{"compound": "wurtzite MgSe", "space_group": "P63mc", "method": "r2SCAN", "E_form [eV atom⁻¹]": -1.5, "experiment": "MgSe (Fm-3m): formation enthalpy = -293 kJ/mol (powder, tabulated experimental enthalpy)"}
{"compound": "Ag2H2OSe", "space_group": "Pm", "method": "PBEsol", "minimum distance from Ag to its nearest neighbors [Å]": 2.168, "first-shell Ag bond distance (max.) [Å]": 2.349}
{"compound": "8H-silicon carbide", "space_group": "P63mc", "system": "+1.5% uniaxial deformation along [11-20], cell otherwise fixed", "method": "r2SCAN", "direction-averaged hole mass m_h (harmonic mean) [mₑ]": 0.536, "experiment": "SiC (6H, P63mc): hole mass = 1 m_e (p-type, Hall measurements)"}
{"compound": "GeSe", "system": "sheet, +1.6% uniaxial strain in its plane, at right angles to a shortest lattice vector, other dimensions held", "method": "HSE06@PBE", "remark": "doubtful", "ionization potential [eV]": 6.5}